ordered Cd0.25Hg0.5Zn0.25Te (space group I-4); vdW-DF-cx; volume 33.1 Å³ per atom
ordered Hg0.2Zn0.8S0.2Se0.8 (space group R3m); HSE06; volume 23.7 Å³ per atom
LaRh2Si2N (space group I4/mmm), +3% biaxial strain in the (100) plane; HISS; volume 16.0 Å³ per atom
Sr2CdO2Br2 (space group C2/m); MACE-MPA-0 (machine-learned potential); volume 24.1 Å³ per atom
Mn-Pd-Pb compound MnPd2Pb (space group Fm-3m), +1.2% biaxial strain in the (001) plane; LAK; volume 18.8 Å³ per atom
SnPtS2Se2 (space group C2/m); HSE06+D3(BJ); volume 21.7 Å³ per atom
ordered ZnSn0.5Si0.5Sb2 (space group I-4); PBEsol; volume 29.0 Å³ per atom
Ca-Ti-Pt compound CaTi2Pt2 (space group I4/mmm); PET-OMat-S (machine-learned potential); volume 20.4 Å³ per atom
La2Zn3Ge (space group Pmm2); r2SCAN; volume 23.5 Å³ per atom
Sc-Ni compound ScNi5 (space group F-43m), -0.8% biaxial strain in the (111) plane; r2SCAN; volume 11.9 Å³ per atom; vs experiment: unstrained ScNi5 (P6/mmm): volume = 12.34 Å³/atom (diffraction)
A15 Ta3Pt; PBEsol; volume 16.9 Å³ per atom
zirconium tantalum nickel silicide ZrTaNiSi3 (space group Amm2); PET-OMat-S (machine-learned potential); volume 15.6 Å³ per atom
ZrTiZn10 (space group C2/m); vdW-DF3-opt1; volume 14.8 Å³ per atom
Pd-Sn compound Pd5Sn7 (space group I4mm), -1.5% uniaxial strain along [100]; HSE06; volume 20.8 Å³ per atom
lead tin zinc sulfide PbSn2ZnS4 (space group Cm); r2SCAN+rVV10+SOC; volume 24.9 Å³ per atom
ordered TaVSi2Sb1.5P0.5 (space group I4mm); BEEF-vdW; volume 16.8 Å³ per atom